| crystal | symmetry | system | functional | remark | result | measured |
|---|---|---|---|---|---|---|
| BiP4TaO10 | Pc, monoclinic | - | PBE | - | heat of formation -1.67 eV per atom | - |
| Zn2As2O7 | C2/m, monoclinic | biaxially strained by +1% in the (100) plane | PET-OMat-S+D3(BJ) (machine-learned potential) | - | elastic strain energy 1.419 meV per atom; mean in-plane stress σ_∥ (positive = tensile) 1.815 GPa | - |
| InAuO | Cmme, orthorhombic | pressurized to 9 GPa | r2SCAN | - | near-Fermi-level density of states (DOS, window half-width ≈ 0.2 eV) 0.116 states/eV per atom | - |
| MgZrN2 | R-3m, rhombohedral | - | PBE0@PBE | - | calculated electronic band gap 2.82 eV | - |
| TiReGe | P-62m, hexagonal | +2% uniaxial deformation along [11-20] | PBE | - | V/N 15.4 Å3/atom | - |
| ordered ZrSi0.5Ge0.5O4 | Imm2, orthorhombic | - | LAK | - | reciprocal of the direction-averaged inverse hole effective mass 1.802 mₑ | - |
| CaAl2ZrO6 | R32, rhombohedral | - | PBEsol | - | V/N 9.8 Å3/atom | - |
| ZrTiCN | P4/mmm, tetragonal | - | r2SCAN | - | near-Fermi-level density of states (DOS, window half-width ≈ 0.2 eV) 0.290 states/eV per atom; avg. Fermi velocity v_F 6.840 10⁵ m/s; Voigt–Reuss–Hill shear modulus 188.2 GPa; polycrystalline Young's modulus (Hill) 454.9 GPa; elastic constant C11 527.4 GPa; elastic constant C12 166.0 GPa | ZrTiCN (alloy, Fm-3m): Young's modulus = 430 GPa (sound velocity) |
| bcc K | - | - | PET-OMat-S (machine-learned potential) | - | V/N 72.9 Å3/atom | volume = 71.77 Å³/atom (66 K, diffraction) |
| ordered Hf1.5Zr1.5N2O3 | Cm, monoclinic | applied [001]–[100] shear of +1.5% | PBEsol | - | conduction-band effective mass 1.00 mₑ | - |
| BiScO3 | R3m, rhombohedral | - | PBEsol | doubtful: it includes the strain energy of another functional's geometry | heat of formation -2.37 eV per atom | - |
| Hf3Pt2Si3 | Cmcm, orthorhombic | - | SevenNet-0 (machine-learned potential) | - | heat of formation -1.00 eV per atom | - |
| TiTaAl2 | P4/mmm, tetragonal | - | PBE | doubtful | avg. Fermi velocity v_F 3.724 10⁵ m/s | - |
| Cu3In4 | I4/mmm, tetragonal | - | r2SCAN | - | near-Fermi-level density of states (DOS, window half-width ≈ 0.2 eV) 0.352 states/eV per atom | - |
| NbNiCo2 | P4/mmm, tetragonal | at the lattice parameters of NbRhCo2 | LDA | - | magnetic moment 0.15 μB/atom | - |
| Mo4S3Te5 | Cm | - | LDA | - | conduction-band effective mass 0.61 mₑ | - |
| CoVSe4 | Cmmm | on the lattice of CoVS4 | LDA | - | near-Fermi-level density of states (DOS, window half-width ≈ 0.2 eV) 0.575 states/eV per atom | - |
| Sc2AlN3 | P-3m1, trigonal | +0.8% uniaxial deformation along [0001] | GW (G0W0 from PBE) | - | calculated smallest direct gap 2.924 eV | - |
| Al6PAs5 | Cm, monoclinic | - | PBEsol | doubtful | conduction-band effective mass 0.31 mₑ | - |
| RuCo2Ni2Si10 | R3m, rhombohedral | biaxially strained by +2.4% in the (0001) plane | PET-OMat-S (machine-learned potential) | - | V/N 13.8 Å3/atom | - |
| MgSn5O6 | Cm, monoclinic | pressurized to 9 GPa | PBE | - | calculated electronic band gap 0.00 eV | - |
| BaSiO3 | Amm2 | +2% biaxial strain in the (001) plane | RPBE | - | elastic strain energy 6.972 meV per atom; mean in-plane stress σ_∥ (positive = tensile) 3.815 GPa | - |
| SnGe2Te3 | P3m1, trigonal | - | PBE | - | V/N 29.9 Å3/atom | - |
| YScSb4 | Amm2, orthorhombic | pressurized to 0.5 GPa | PBE | - | V/N 25.9 Å3/atom | - |
| PbSnPBi | R3m, rhombohedral | at the lattice parameters of PbSnPSb | PBE | - | average nearest-neighbor distance 2.789 angstrom; average nearest-neighbor distance at the 4-coordinate Bi site 3.023 angstrom | - |
| K3FeCo2F9 | P63/mmc | - | PBE+U | - | maximum site-projected spin moment 3.800 Bohr magnetons | - |
| Al2InN3 | Cmc21, orthorhombic | biaxially strained by +1.5% in the (001) plane | PBE | - | longest center-to-vertex distance in the N coordination polyhedron 1.929 angstrom; out-of-plane strain ε_⊥ for the (001) orientation -0.905 % | - |
| KBi2 | Fd-3m, cubic | biaxially strained by +2.4% in the (001) plane | r2SCAN | doubtful | near-Fermi-level density of states (DOS, window half-width ≈ 0.2 eV) 0.586 states/eV per atom | - |
| Rb3Cl2Br | P-3m1, trigonal | - | optB88-vdW | - | reciprocal of the direction-averaged inverse hole effective mass 1.404 mₑ; Voigt–Reuss–Hill shear modulus 12.26 GPa; polycrystalline Young's modulus (Hill) 30.79 GPa; elastic constant C11 36.74 GPa; elastic constant C12 12.11 GPa | - |
| In3B5N8 | P3m1, trigonal | - | PET-MAD-S 1.6 (machine-learned potential) | doubtful: it includes the strain energy of another functional's geometry | heat of formation 0.11 eV per atom | - |
| Ge7Si | Pmm2 | -1.5% biaxial strain in the (100) plane | PBEsol | - | V/N 22.1 Å3/atom | - |
| CuGaOTe | R3m, rhombohedral | pressurized to 2 GPa | PBE | doubtful | avg. Fermi velocity v_F 5.879 10⁵ m/s | - |